First-principles data

With r2SCAN+U+rVV10, we obtain for β-silver metavanadate (Cm, #8) (spin-unpolarized) a volume of 12.2 Å3/atom. Measurements on AgVO3 (C2/c) find a volume of 14.08 Å³/atom (diffraction).
With r2SCAN meta-GGA, we obtain for AlBO3 (Pna21) an optical dielectric constant calculated with r2SCAN of 2.92.
With r2SCAN meta-GGA, we obtain for Li3Fe4As4 (P4mm, #99) a volume of 16.6 Å3/atom.
With r2SCAN+rVV10, we obtain for BiAuHfTe4 (Pnma, #62) a magnetic moment per atom of 0.00 μB/atom.